DFT results

Crystal & Symmetry & System & Theory & Remark & Result & measured \\
\hline
CaNiRuB2 & C2/c & - & r²SCAN, for the best-conducting or the mean polarisation & above a zero of ε1 at 0.87 eV that is too damped to count & energy of the lowest plasmon for the best-conducting or the mean polarisation 14.55 eV & - \\
antiperovskite Sc$_{3}$InN & No. 221 & - & linear response in r²SCAN & - & electron-phonon coupling λ 0.17 & - \\
lithium iodate & No. 173 & - & r²SCAN & - & bulk modulus 36 GPa & bulk modulus = 39.2 GPa (powder) \\
MnSn4 & I4/mmm & (001) surface & r²SCAN+rVV10 & - & work function 4.55 eV & - \\